First-principles data

1. ordered Cd0.75Zn0.25Se in No. 65: PET-MAD-S 1.6 (machine-learned potential) lowest optical phonon at the zone centre (negative if imaginary) -66.89 cm⁻¹
2. C54-TiSi2, -3% uniaxial deformation along [001]: PET-OMAD-S (machine-learned potential) volume 13.5 Å³ per atom [experiment: unstrained TiSi2 (Fddd): volume 14.14 Å³/atom (diffraction)]